1. high-temperature hexagonal Cl3CsCu, external pressure of 2 GPa: PBE atomic volume 25.4 A^3/atom; vs experiment: Cl3CsCu (P6122) at ambient pressure: volume 26.94 Å³/atom (diffraction)
2. La3TiAl2O9 (lanthanum titanium aluminum oxide) (space group P4/mmm, No. 123): PBEsol atomic volume 11.2 A^3/atom
3. Al2SeTe (space group P3m1, No. 156): rev-vdW-DF2 atomic volume 28.1 A^3/atom
4. Nb: PBE atomic volume 18.1 A^3/atom; vs experiment: volume 18.07 Å³/atom (diffraction)
5. InScSe3 (indium scandium selenide) (space group R-3c, No. 167): PBE atomic volume 26.4 A^3/atom
6. TiSnS4 (titanium tin sulfide) (space group P-3m1, No. 164): PBE+D3(BJ) atomic volume 20.5 A^3/atom
7. La2Sc3N5 (lanthanum scandium nitride) (space group Immm, No. 71): PBEsol atomic volume 13.7 A^3/atom
8. LuScTa2O8 (space group Cm), -3% uniaxial strain along [100]: PBE atomic volume 14.4 A^3/atom
9. AsNb6P5 (space group C2, No. 5), +3% uniaxial strain parallel to [100]: PBE atomic volume 16.5 A^3/atom
10. Cu-Ga-Cd compound CuGaCd (space group Pmmm, No. 47), (001) plane strained biaxially by -1.5%: PET-MAD-S 1.6 (machine-learned potential) atomic volume 17.6 A^3/atom
11. body-centered cubic Ag: GFN1-xTB (tight binding) atomic volume 19.0 A^3/atom; vs experiment: Ag (Fm-3m): volume 17.06 Å³/atom (diffraction)
12. S3TeW2 (space group Imm2, No. 44): MACE-MPA-0+D3(BJ) (machine-learned potential) atomic volume 19.6 A^3/atom
13. NaFe4Sb12 (sodium iron antimonide) (space group Im-3, No. 204), (001) plane strained biaxially by +4.5%: SevenNet-l3i5 (machine-learned potential) atomic volume 24.4 A^3/atom
14. Zn-In compound ZnIn2 (space group I4/mcm, No. 140): PBE atomic volume 23.0 A^3/atom
15. KMgLaMoO6 (space group F-43m): PET-OMat-S+D3(BJ) (machine-learned potential) atomic volume 12.3 A^3/atom
16. Li2TaNbO6 (lithium tantalum niobium oxide) (space group R-3, No. 148), (0001) plane strained biaxially by +1.6%: MACE-MPA-0 (machine-learned potential) atomic volume 11.2 A^3/atom